{"compound": "Al3SbSeS2", "space_group": "Cm", "method": "rev-vdW-DF2", "formation energy [eV per atom]": -0.39}
{"compound": "tetragonal Mo₃Re₅", "space_group": "No. 123", "method": "LDA", "theoretical band gap [eV]": 0.00}
{"compound": "monoclinic SrHg₂InBi", "space_group": "No. 12", "method": "PBEsol", "volume [Å³ per atom]": 28.3}
{"compound": "tetragonal TiNbCu₈", "space_group": "No. 83", "method": "r²SCAN", "volume [Å³ per atom]": 12.6}
{"compound": "orthorhombic TiMo₃", "space_group": "No. 71", "method": "BEEF-vdW", "density of states within about 0.2 eV of the Fermi level [states/eV per atom]": 0.709}
{"compound": "NiAs-type niobium(II) sulfide", "method": "MS2", "volume [Å³ per atom]": 15.7, "experiment": "volume 15.42 Å³/atom (diffraction)"}
{"compound": "tetragonal Nb₂MoRu", "space_group": "No. 123", "method": "HSE06", "remark": "doubtful", "mean Fermi velocity [10⁵ m/s]": 5.791}
{"compound": "rhombohedral CSi₅", "space_group": "No. 155", "system": "+0.5% (0001) biaxial strain", "method": "PBEsol0", "theoretical smallest direct gap [eV]": 2.328}
{"compound": "HfTi2B4", "space_group": "Immm", "method": "PBEsol", "bulk modulus [GPa]": 235}
{"compound": "monoclinic C₂H₅Cl", "space_group": "No. 14", "method": "r2SCAN+D3(BJ)", "remark": "without LO-TO splitting", "highest zone-center phonon frequency [cm⁻¹]": 3166}
{"compound": "triclinic C₇H₇ClO₄", "space_group": "No. 2", "system": "+1.5% (010) biaxial strain", "method": "PET-OMat-S+D3(BJ) (machine-learned potential)", "volume [Å³ per atom]": 10.3, "experiment": "unstrained C7H7ClO4 (P-1): volume 10.36 Å³/atom (120 K, diffraction)"}
{"compound": "MoTi2C", "space_group": "Cmcm", "method": "SG4", "volume [Å³ per atom]": 12.8}
{"compound": "hexagonal Co₂Al", "space_group": "No. 194", "method": "vdW-DF-cx", "net magnetic moment [μB per atom]": 0.59}
{"compound": "monoclinic C₂₄H₂₈N₂O₄", "space_group": "No. 15", "system": "pressure: 2 GPa", "method": "r2SCAN+rVV10", "mean electron effective mass [electron masses]": 1.39}
{"compound": "trigonal SnZnSSe", "space_group": "No. 156", "method": "rev-vdW-DF2", "remark": "doubtful", "mean electron effective mass [electron masses]": 0.14}
{"compound": "orthorhombic Ag₃ClI₂", "space_group": "No. 44", "method": "PBEsol", "lowest optical phonon at the zone centre (negative if imaginary) [cm⁻¹]": 21.15}